Simulation summary

tetragonal WSi2 in P4/mmm / PBE / calculated energy band gap: 0.00 eV [measured: WSi2 (hexagonal, P6222): band gap 0.4 eV (film, thermal gap from intrinsic region above 800 K, metastable phase, sheet resistivity vs temperature)]
3R-MoSSe in R3m / PBE0@PBE / calculated energy band gap: 1.78 eV [measured: MoSSe (P3m1): optical gap 1.68 eV (film, 1 layer, photoluminescence)]